{"formula": "BGeLiO4", "sg": "I-4, No. 82", "case": "(001)-plane biaxial strain: +2.4%", "xc": "HSE06@PBE", "calculated smallest valence-to-conduction band gap at the same k-point [eV]": 6.751}
{"formula": "spinel cadmium aluminum oxide", "sg": "Fd-3m, No. 227", "case": "[001] axis strained uniaxially by -0.8%", "xc": "HSE06@PBE", "calculated smallest valence-to-conduction band gap at the same k-point [eV]": 4.408}
{"formula": "arsenopyrite (iron arsenide sulfide)", "case": "(100)-plane biaxial strain: -2%", "xc": "DFT (LDA)", "calculated smallest valence-to-conduction band gap at the same k-point [eV]": 0.942, "lab value": "unstrained FeAsS (P21/c): band gap 0.78 eV"}
{"formula": "As2Ga5P3", "sg": "R3m, No. 160", "case": "(0001)-plane biaxial strain: +2.4%", "xc": "HSEsol", "calculated smallest valence-to-conduction band gap at the same k-point [eV]": 1.278, "lab value": "GaP0.6As0.4 (alloy, F-43m): smallest direct gap 2.16 eV (polycrystal, 1e+17 carriers per cm³, 300 K, electroreflectance)"}
{"formula": "double perovskite MgO6Pb2Te", "sg": "Fm-3m, No. 225", "case": "(001)-plane biaxial strain: -0.5%", "xc": "HSE06@PBE", "calculated smallest valence-to-conduction band gap at the same k-point [eV]": 3.958}
{"formula": "CdO2Sn", "sg": "P2_1/m, No. 11", "xc": "PBE0@PBE", "calculated smallest valence-to-conduction band gap at the same k-point [eV]": 2.217}
{"formula": "HfO9Pb3Zr2", "sg": "Cmmm, No. 65", "xc": "DFT (LDA)", "calculated smallest valence-to-conduction band gap at the same k-point [eV]": 2.338}
{"formula": "SnSi4C5", "sg": "P3m1", "xc": "HSE06@PBE", "calculated smallest valence-to-conduction band gap at the same k-point [eV]": 3.198}
{"formula": "Ge2HfO8Zr", "sg": "C2/m, No. 12", "case": "[010] axis strained uniaxially by +1%", "xc": "GW (G0W0@PBE)", "calculated smallest valence-to-conduction band gap at the same k-point [eV]": 2.893}
{"formula": "Cs2FBr", "sg": "R-3m", "case": "on the lattice of Cs2FCl", "xc": "DFT-PBE", "calculated smallest valence-to-conduction band gap at the same k-point [eV]": 4.545}
{"formula": "cubic caesium lead bromide", "sg": "Pm-3m, No. 221", "xc": "PBE0@PBE", "calculated smallest valence-to-conduction band gap at the same k-point [eV]": 3.015}
{"formula": "Ba3Nb2O9Sr", "sg": "P-3m1, No. 164", "case": "[0001] axis strained uniaxially by +2%", "xc": "HSE06@PBE", "calculated smallest valence-to-conduction band gap at the same k-point [eV]": 4.968}
{"formula": "NaLiCl2", "sg": "P4/mmm", "xc": "GW (G0W0@PBE)", "calculated smallest valence-to-conduction band gap at the same k-point [eV]": 8.376}
{"formula": "chromic anhydride", "sg": "Ama2, No. 40", "case": "uniaxial ε_[001] = +1.5%, ε⊥ = 0", "xc": "DFT-PBEsol", "calculated smallest valence-to-conduction band gap at the same k-point [eV]": 2.028, "lab value": "unstrained CrO3 (Ama2): optical gap 2.0 eV"}
{"formula": "GeO4Si", "sg": "P2_1/c, No. 14", "xc": "DFT-r2SCAN", "calculated smallest valence-to-conduction band gap at the same k-point [eV]": 3.378}
{"formula": "Cd6S3Se2Te", "sg": "Cm, No. 8", "case": "[001] axis strained uniaxially by -1%", "xc": "DFT-PBEsol", "calculated smallest valence-to-conduction band gap at the same k-point [eV]": 0.458}
{"formula": "diamond (carbon)", "case": "[110] axis strained uniaxially by -1.5%", "xc": "GW (G0W0@PBE)", "calculated smallest valence-to-conduction band gap at the same k-point [eV]": 7.057, "lab value": "unstrained C (diamond, Fd-3m): smallest direct gap 7.3 eV (298 K)"}
{"formula": "Pb6HgZnTe8", "sg": "P2/m", "xc": "HSE06@PBE", "calculated smallest valence-to-conduction band gap at the same k-point [eV]": 0.888}
{"formula": "Tl4PbTe3", "sg": "I4/mcm", "case": "+2.25% biaxial strain in the (001) plane", "xc": "PBE0", "calculated smallest valence-to-conduction band gap at the same k-point [eV]": 1.353, "lab value": "unstrained Tl4PbTe3 (tetragonal, I4/mcm): band gap 0.19 eV (single crystal, ellipsometry / UV-vis diffuse reflectance)"}
{"formula": "Ge3O8Sn", "sg": "P2, No. 3", "case": "[001] axis strained uniaxially by +1%", "xc": "DFT-PBEsol", "calculated smallest valence-to-conduction band gap at the same k-point [eV]": 1.555}
{"formula": "BaCaO6Ti2", "sg": "P4/mmm, No. 123", "case": "at the lattice parameters of CaPbTi2O6", "xc": "DFT-HSE06", "calculated smallest valence-to-conduction band gap at the same k-point [eV]": 3.481}
{"formula": "BiN4NbZn2", "sg": "Pm, No. 6", "xc": "PBE0@PBE", "calculated smallest valence-to-conduction band gap at the same k-point [eV]": 2.578}
{"formula": "InGaO3", "sg": "R3c", "case": "+3% biaxial strain in the (11-20) plane, other dimensions held", "xc": "HSE06@PBE", "calculated smallest valence-to-conduction band gap at the same k-point [eV]": 2.504, "lab value": "unstrained InGaO3 (β-Ga2O3 type, C2/m): band gap 3.3 eV (approximate)"}
{"formula": "MoNa2O6Ti", "sg": "R3, No. 146", "case": "(0001)-plane biaxial strain: +1.5%", "xc": "DFT (LDA)", "calculated smallest valence-to-conduction band gap at the same k-point [eV]": 1.770}